Simulation summary

crystal  space group  case  experiment  theory  result
Al2Zn2La  I4/mmm  -  -  WC  average DOS within approximately ±0.2 eV of the Fermi level 0.297 states/eV per atom
AlAg2Na2  Immm  -  -  r2SCAN+SOC  average DOS within approximately ±0.2 eV of the Fermi level 0.394 states/eV per atom
Sc2Ba2P2C  I4/mmm  -  -  DFT-LDA  average DOS within approximately ±0.2 eV of the Fermi level 0.086 states/eV per atom
Pt2Si  I4/mmm  -1.2% biaxial strain in the (100) plane  -  r²SCAN  average DOS within approximately ±0.2 eV of the Fermi level 0.248 states/eV per atom; Fermi-surface average of vF 10.49 10⁵ m/s; strain energy 3.808 meV per atom; mean in-plane stress (negative in compression) -3.161 GPa
NiTi3  Pm-3n  -  -  HISS  average DOS within approximately ±0.2 eV of the Fermi level 0.774 states/eV per atom
FeSi  Pm-3m  -  FeSi (P213): shear modulus 116.5 GPa (ultrasonic interferometry with synchrotron X-rays), Young's modulus 312 GPa (polycrystal, 273 K, flexural resonance)  r²SCAN  average DOS within approximately ±0.2 eV of the Fermi level 0.298 states/eV per atom; modulus of rigidity (Hill average) 131.2 GPa; Young's modulus E in the Hill approximation 338.9 GPa; elastic stiffness coefficient c11 495.6 GPa; elastic stiffness coefficient c12 158.3 GPa; elastic stiffness coefficient c44 110.8 GPa
NbTaCSe2  C2/m  -  -  DFT-LDA  average DOS within approximately ±0.2 eV of the Fermi level 0.191 states/eV per atom
Ta2ZnAl  Amm2  +3% biaxial strain in the (001) plane, other dimensions held  -  BEEF-vdW  average DOS within approximately ±0.2 eV of the Fermi level 0.514 states/eV per atom; Fermi-surface average of vF 3.651 10⁵ m/s; strain energy 33.98 meV per atom; mean in-plane stress (negative in compression) 10.36 GPa
CrAu5  Cmmm  on the lattice of WAu5  -  SCAN+rVV10  average DOS within approximately ±0.2 eV of the Fermi level 0.331 states/eV per atom; spin polarization P close to the Fermi level 4.95 %; maximum local spin moment 3.871 μ_B
Al2PtTi  P4/mmm  on the lattice of TiCuAl2  -  DFT-LDA  average DOS within approximately ±0.2 eV of the Fermi level 0.488 states/eV per atom; Fermi-surface average of vF 4.820 10⁵ m/s
RuSrBa2Se6  R-3  -  -  r²SCAN  average DOS within approximately ±0.2 eV of the Fermi level 0.693 states/eV per atom; spin polarization P close to the Fermi level -42.91 %; maximum local spin moment 1.701 μ_B
InBNAs  R3m  +1.5% shear strain between [1-100] and [0001]  -  r²SCAN  average DOS within approximately ±0.2 eV of the Fermi level 0.028 states/eV per atom; strain energy 0.495 meV per atom; shear component of the stress tensor 0.705 GPa
NiGeN2  P6_3/mmc  -  -  DFT-LDA  average DOS within approximately ±0.2 eV of the Fermi level 0.317 states/eV per atom
Ir2CuRu  Fm-3m  -  -  LDA (VWN)  average DOS within approximately ±0.2 eV of the Fermi level 1.631 states/eV per atom; Fermi-surface average of vF 1.916 10⁵ m/s; spin polarization P close to the Fermi level -6.27 %; maximum local spin moment 0.728 μ_B
InNiAu2  I-4m2  -  -  BLYP  average DOS within approximately ±0.2 eV of the Fermi level 0.475 states/eV per atom; Fermi-surface average of vF 6.822 10⁵ m/s
Al3Ag2La  P6/mmm  on the lattice of LaPd2Al3  -  MS-PBEl  average DOS within approximately ±0.2 eV of the Fermi level 0.263 states/eV per atom